First-principles data

Within DFT-LDA, ordered In<sub>0.75</sub>Ga<sub>0.25</sub>P<sub>0.75</sub>As<sub>0.25</sub> [Amm2] (+3% equibiaxial strain in (001), other strain components zero) is found to have a ΔE vs. the undeformed cell of 20.03 meV atom⁻¹ and a direction-averaged in-plane stress σ<sub>ip</sub> (positive for tension) of 4.094 GPa. Within MACE-MPA-0 (machine-learned potential), CaGa<sub>2</sub>Sb<sub>2</sub>O<sub>7</sub> [R32] is found to have an enthalpy of formation of -2.0 eV/atom. Within SCAN+rVV10, θ-Al<sub>2</sub>Cu [I4/mcm] (remark: doubtful: it includes the strain energy of another functional's geometry) is found to have an enthalpy of formation of -0.3 eV/atom. Experimentally, it has a formation enthalpy of -9.75 kcal/mol (298 K). Within SevenNet-0 (machine-learned potential), ordered Zn<sub>2</sub>Sn<sub>0.5</sub>Si<sub>0.5</sub>O<sub>4</sub> [I-4] (remark: doubtful: the cell and its end members may not have kept one structure) is found to have a mixing energy relative to Zn<sub>2</sub>SiO<sub>4</sub> and Zn<sub>2</sub>SnO<sub>4</sub> in the I-42d structure of 29.82 meV atom⁻¹. Zr<sub>3</sub>C<sub>2</sub> [P-3m1] (+1.5% biaxial strain parallel to (11-20)) was studied in r2SCAN meta-GGA (remark: without LO-TO splitting), where its highest Γ-point phonon frequency equals 556 cm^-1. Within DFT (PBEsol), ordered KAl<sub>0.5</sub>Ga<sub>0.5</sub>Se<sub>2</sub> [I-4] is found to have a reciprocal of the direction-averaged inverse hole effective mass of 0.605 m0, a highest phonon frequency at q = 0 for the cell used in the calculation of 365.0 cm^-1 and a mixing energy relative to KGaSe<sub>2</sub> and KAlSe<sub>2</sub> in the I-42d structure of 0.289 meV atom⁻¹. Fe<sub>4</sub>Al<sub>3</sub> [I4/mmm] (+4.5% strain applied along the [001] axis) was studied in MEAM (force field), where its ΔE vs. the undeformed cell equals 7.900 meV atom⁻¹ and its uniaxial tensile stress (negative in compression) equals 4.479 GPa. Hf2ZnNi3Al2 [P-4m2] was studied in HSE06 hybrid DFT, where its mean atomic volume equals 14 Å³ per atom. Within r²SCAN+SOC, η-AuSn4 [Ccce] is found to have a mean atomic volume of 25 Å³ per atom. Measurements on AuSn4 (Aea2) find a volume of 24.84 Å³/atom (diffraction). Within r2SCAN meta-GGA, Ag<sub>8</sub>InSn<sub>3</sub> [Imm2] is found to have an enthalpy of formation of 0.0 eV/atom. Within HISS, antiperovskite Sc3InN [Pm-3m] (-2.4% uniaxial strain along [110]) (remark: without LO-TO splitting) is found to have a highest Γ-point phonon frequency of 515 cm^-1. Zr<sub>2</sub>Ti<sub>2</sub>CoIrSi<sub>4</sub> [C222] was studied in r2SCAN meta-GGA, where its mean atomic volume equals 16 Å³ per atom.